First-principles data

Formula & Space group & Case & Method & Remark & Result & measured \\
\hline
4H-Ag & P63/mmc & started as P63/mmc & r²SCAN & - & transverse speed of sound in a polycrystal 1.719 km/s; elastic Debye temperature 222.9 K & Ag (Fm-3m): transverse speed of sound 1.61 km/s (isotropic); Ag (phase not stated): Debye temperature 227.3 K (from elastic constants, zero-temperature limit) \\
intermetallic CaMgSn$_{2}$ & No. 123 & - & PET-OMat-S (machine-learned potential) & - & elastic constant C44 17.49 GPa; Poisson's ratio (Hill average) 0.293; longitudinal speed of sound in a polycrystal 3.604 km/s; transverse speed of sound in a polycrystal 1.952 km/s; elastic Debye temperature 219.2 K & - \\
intermetallic NiAgIn$_{2}$ & No. 12 & - & PET-OMat-S (machine-learned potential) & without LO-TO splitting & highest zone-center phonon 206 cm-1 & - \\
SnGeO4 & P321 & at 0.5 GPa & PBEsol & - & electron effective mass 0.41 m_e & - \\
AlB2N3 & Cm & +2.4% biaxial strain in the (001) plane & rev-vdW-DF2 & - & electron effective mass 2.14 m_e & - \\
ordered W$_{0.75}$Mo$_{0.25}$O$_{3}$ & No. 107 & - & PET-OMAD-S (machine-learned potential) & - & volume 13.9 Å³/atom & - \\
BaZnCO$_{3}$F$_{2}$ & No. 176 & - & PBEsol & - & lattice constant a 4.837 Å; lattice constant c 9.773 Å; density 5.043 g/cm³; mean distance to the nearest neighbour 1.753 Å; shortest distance from Zn to its first shell of neighbours 2.013 Å; longest distance from Zn to its first shell of neighbours 2.015 Å & a = 4.852, c = 9.854 Å (diffraction) \\
WMoSe$_{2}$Te$_{2}$ & No. 187 & - & PET-OMat-S+D3(BJ) (machine-learned potential) & - & bulk modulus 55 GPa & - \\
Si$_{5}$C & No. 119 & +1% strain applied along the [001] axis & Tersoff (force field) & doubtful: it relaxed to a cell whose proportions differ from the given one's by over 8% & energy relative to the unstrained cell 0.582 meV/atom; uniaxial stress, positive in tension 1.170 GPa & - \\
ordered Sc$_{0.5}$Ga$_{0.5}$N & No. 166 & - & PBE & - & computed smallest direct gap 2.656 eV & - \\
WO$_{3}$ (tungsten(VI) oxide) & No. 221 & -1.6% strain applied along the [001] axis & LDA & - & density 7.193 g/cm³; mean distance to the nearest neighbour 1.879 Å; shortest distance from W to its first shell of neighbours 1.863 Å; longest distance from W to its first shell of neighbours 1.895 Å; mean transverse strain 0.108 % & unstrained WO3 (P21/c): density 7.16 g/cm³ \\
CdBe$_{3}$S$_{3}$Se & No. 156 & - & PET-MAD-S 1.6+D3(BJ) (machine-learned potential) & - & volume 17.3 Å³/atom & - \\
B2 LaHg & - & - & PBEsol & - & volume 28.3 Å³/atom & volume 28.25 Å³/atom (diffraction) \\
WRe & Cmmm & at 16 GPa & LDA & - & volume 14.4 Å³/atom & - \\
A15 triniobium aluminide & No. 223 & - & PBEsol & - & density of states within about 0.2 eV of the Fermi level 1.466 states/eV per atom & - \\
ordered Sc$_{0.6}$Al$_{0.4}$N & No. 12 & under biaxial strain of -3% in the (100) plane & r²SCAN & - & hole mass (harmonic mean over directions) 0.425 m_e; energy relative to the unstrained cell 31.47 meV/atom; mean in-plane stress, positive in tension -16.80 GPa & - \\
ordered RuGe$_{0.25}$Si$_{0.75}$ & No. 146 & - & HSE06 & - & computed smallest direct gap 0.778 eV & - \\
zirconium molybdenum phosphide ZrMoP$_{2}$ & No. 44 & +1% strain applied along the [001] axis & optB88-vdW & - & density of states within about 0.2 eV of the Fermi level 0.323 states/eV per atom; energy relative to the unstrained cell 1.022 meV/atom; uniaxial stress, positive in tension 1.731 GPa & - \\
lanthanum iron aluminum oxide LaFeAl$_{2}$O$_{6}$ & No. 123 & - & PBE & doubtful & density of states within about 0.2 eV of the Fermi level 0.153 states/eV per atom; spin polarisation near the Fermi level -82.78 % & - \\
ZrSnS4 & - & sheet, on the lattice of ZrSnSe4 & HSE06 & - & ionization potential 7.39 eV & - \\
potassium magnesium nickel fluoride K$_{2}$MgNiF$_{6}$ & No. 123 & - & PBE+U & - & largest spin moment on one atom 1.830 μB & - \\
TaTi$_{2}$C$_{2}$Si & No. 156 & +4.5% shear deformation between [1$\bar{1}$00] and [11$\bar{2}$0] & r²SCAN & - & energy relative to the unstrained cell 9.141 meV/atom; shear stress 5.442 GPa & - \\
ordered PbS$_{0.5}$Se$_{0.5}$ & No. 227 & - & PBEsol & - & hole mass (harmonic mean over directions) 0.130 m_e & - \\
Hf4N3 & I4/mmm & +1% biaxial strain in the (001) plane & SevenNet-l3i5 (machine-learned potential) & - & energy relative to the unstrained cell 3.365 meV/atom; mean in-plane stress, positive in tension 3.967 GPa & - \\